Crystal; Space group; System; lab value; Functional; Remark; Result
LaNiAsO; P4/nmm; at 4 GPa; LaNiAsO (P4/nmm) at ambient pressure: a = 4.123, c = 8.188 Å (powder, X-ray diffraction); PBEsol; -; "unit-cell edge length a 4.042 Å; lattice constant c 7.939 Å; mass per unit volume 7.389 g/cm³; mean nearest-neighbor separation 2.328 Å; mean distance d_avg of the 4 nearest atoms from the Ni site 2.312 Å"
Al2PAs; P3m1; -; -; GFN1-xTB (tight binding); -; "elastic stiffness constant C44 26.99 GPa; polycrystalline Poisson's ratio ν (Hill average) 0.292; empirical Vickers hardness estimate 4.978 GPa; longitudinal wave speed cL in a polycrystal 6.027 km s⁻¹; aggregate shear-wave velocity VS 3.264 km s⁻¹; Debye characteristic temperature from elastic data 390.3 K"
novgorodovaite (CaCH2O3Cl); -; (001) biaxial strain, ε = +2%; -; PBEsol; doubtful; directional harmonic mean hole mass ⟨1/mh*⟩⁻¹ 3.323 m_e
Mn2InB2; Cmmm; -; -; PET-OMat-S (machine-learned potential); -; formation enthalpy -0.2 eV atom⁻¹
LuPrSn6; P4/mmm; (001) biaxial strain, ε = +0.8%; -; SevenNet-0 (machine-learned potential); -; volume per atom 27 A^3/atom
PtGe2Se3; Immm; -; -; WC; -; theoretical band gap Eg 0.0 eV
MgV2O4; I4_1/amd; (001) biaxial strain, ε = +0.5%; -; PBEsol; -; "D(E) averaged from about 0.4 eV below to about 0.4 eV above EF 0.637 states/eV per atom; energy difference ΔE with respect to the unstrained lattice 0.378 meV per atom; mean in-plane normal stress in the tension-positive convention 1.042 GPa"
InTe; C2/m; -; InTe (I4/mcm): bulk modulus = 28.7 GPa (high-pressure diffraction); LDA; -; bulk modulus 30 GPa
ordered Sc0.5In0.5N; R-3m; -; -; PET-MAD-S 1.6 (machine-learned potential); -; "elastic stiffness constant C44 106.4 GPa; polycrystalline Poisson's ratio ν (Hill average) 0.241; longitudinal wave speed cL in a polycrystal 7.457 km s⁻¹; aggregate shear-wave velocity VS 4.357 km s⁻¹; Debye characteristic temperature from elastic data 630.2 K"
GdRh3B; Pm-3m; -; -; revPBE; -; "D(E) averaged from about 0.2 eV below to about 0.2 eV above EF 0.682 states/eV per atom; spin polarization near EF 1.38 %; max. atomic spin moment ms 7.038 Bohr magnetons"
BaSrHfGeO6; F-43m; -; -; MACE-MPA-0 (machine-learned potential); -; formation enthalpy -2.9 eV atom⁻¹
BeSO4; F-43m; -; -; HSE03; -; theoretical minimum direct band gap 7.624 eV
1T-HfS2; P-3m1; (0001) biaxial strain, ε = -1.5%; unstrained HfS2 (P-3m1): band gap = 1.9 eV; PBE0; -; theoretical band gap Eg 2.4 eV
SnGe5; Imm2; -; -; PBEsol; -; maximum distance from Ge to its first-shell neighbors 2.641 Å
SnSi3; Fmm2; +1.5% biaxial strain in the (010) plane; -; GFN1-xTB (tight binding); -; lowest optical phonon frequency at Γ (imaginary shown as negative) 78.42 cm-1
Mo4S3Se4Te; Cm; ε_[010] = -0.8%, uniaxial; -; PBE+D3(BJ); doubtful; electron band mass 0.58 m_e
O3-NaRhO2; R-3m; +1.5% biaxial strain in the (0001) plane, other dimensions held; -; PBE; -; "energy difference ΔE with respect to the unstrained lattice 5.377 meV per atom; mean in-plane normal stress in the tension-positive convention 4.941 GPa"
Ge3Zn5O8; Pm; -; -; PBE; -; volume per atom 14 A^3/atom
MnFe2Pt3; P4/mmm; -; -; PBE; -; formation enthalpy -0.3 eV atom⁻¹
WCo3GeSi3; R3; -; -; MACE-MPA-0 (machine-learned potential); without LO-TO splitting; highest Γ-point phonon frequency 380 cm-1
Ge2CO6; C222; -; -; PBE; -; volume per atom 13 A^3/atom
CuAlPBr; -; two-dimensional structure; -; PBE; -; theoretical band gap Eg 0.0 eV
Mo3VS8; P-6m2; -; -; PBEsol; -; magnetic moment per atom 0.1 μB/atom
Pb4C3Ge; P-4m2; external pressure of 6 GPa; -; r²SCAN; -; D(E) averaged from about 0.2 eV below to about 0.2 eV above EF 0.182 states/eV per atom
Zn6S5Te; Cm; ε_[100] = -2%, uniaxial; -; Stillinger-Weber (force field); -; "energy difference ΔE with respect to the unstrained lattice 2.366 meV per atom; uniaxial stress (+ tensile, − compressive) -1.764 GPa"
Cd2Zn2Se2TeS; P3; -; -; Stillinger-Weber (force field); -; "G_Hill 31.85 GPa; E_Hill 82.04 GPa; largest normal-mode wavenumber at the simulation cell's Brillouin-zone center 414.0 cm-1; energy difference ΔE with respect to the P3m1 ordered configuration -18.46 meV per atom"
InScAsCl; R3m; external pressure of 8 GPa; -; rev-vdW-DF2; doubtful; directional harmonic mean hole mass ⟨1/mh*⟩⁻¹ 0.683 m_e
ordered Hg0.5Zn0.5Te; P-4m2; (110) biaxial strain, ε = -1.5%; -; PBE; -; "energy difference ΔE with respect to the unstrained lattice 2.092 meV per atom; mean in-plane normal stress in the tension-positive convention -0.687 GPa"
MnFe3; R-3m; -1% biaxial strain in the (11-20) plane; -; PBEsol; -; magnetic moment per atom 1.8 μB/atom
pyrite-type IrO2; -; (111) biaxial strain, ε = +1%; -; PBEsol; doubtful; D(E) averaged from about 0.4 eV below to about 0.4 eV above EF 0.614 states/eV per atom
MgZnSeTe; R3m; -; -; PET-OMat-S (machine-learned potential); without LO-TO splitting; highest Γ-point phonon frequency 257 cm-1
FePtNi; P3m1; (0001) biaxial strain, ε = +1%; -; PBEsol; -; magnetic moment per atom 1.3 μB/atom